Calculated properties

According to optB88-vdW, alpha-Zr (P6_3/mmc) has a bulk modulus of 97 GPa. When it is measured, the bulk modulus is 91 GPa (hexagonal).
According to DFT (LDA), antifluorite Mg2Sn has a bulk modulus of 47 GPa. Experimentally, it has a bulk modulus of 41.66 GPa (298 K, adiabatic).
According to DFT (PBEsol), YB6 (Pm-3m) has a bulk modulus of 178 GPa. In experiments on it, the bulk modulus is 165.9 GPa (cubic CaB6-type, 300 K, synchrotron X-ray diffraction in diamond anvil cell).
At the PET-MAD, Reuss's bound at 300 K, on a structure that the potential relaxed and DFT didn't level, B12 Zr1 (Fm-3m) shows a bulk modulus of 203 GPa. Experiment gives it a bulk modulus of 234 GPa (from elastic constants measured at low temperature).
At the r²SCAN+U+rVV10 level, Br3 Cs1 Mn1 (P6_3/mmc) shows a bulk modulus of 19 GPa.
According to rVV10, orthorhombic SnSe (Pnma) has a bulk modulus of 29 GPa. As measured, it has a bulk modulus of 39.8 GPa (GeS-type orthorhombic (Phase I), powder, 300 K, EOS fit to synchrotron XRD P-V data).
At the HSEsol level, aragonite-type SrCO3 shows a bulk modulus of 66 GPa. As measured, it has a bulk modulus of 58 GPa (strontianite, diamond-anvil direct volume measurement).
At the rev-vdW-DF2, Reuss's bound, as under hydrostatic pressure level, InVO4-III shows a bulk modulus of 73 GPa. In experiments on InVO4 (Cmcm), the bulk modulus is 69 GPa (powder, synchrotron X-ray diffraction in a diamond-anvil cell).
At the MS2 level, Ag (Fm-3m) shows a bulk modulus of 118 GPa. As measured, Ag (Fm-3m) has a bulk modulus of 100 GPa (fcc, commercial purity).
According to LAK, Mn2SiO4 (Pnma) has a bulk modulus of 130 GPa. Experimentally, Mn2SiO4 (Pnma) has a bulk modulus of 128.8 GPa (ultrasonic resonance).
At the B3LYP level, rock-salt SrO shows a bulk modulus of 88 GPa. In experiments on it, the bulk modulus is 88 GPa (rocksalt, adiabatic).
According to r²SCAN+rVV10, O7 Ti2 Yb2 (Fd-3m) has a bulk modulus of 208 GPa. In experiments on O7 Ti2 Yb2 (Fd-3m), the bulk modulus is 219 GPa (high-pressure X-ray diffraction).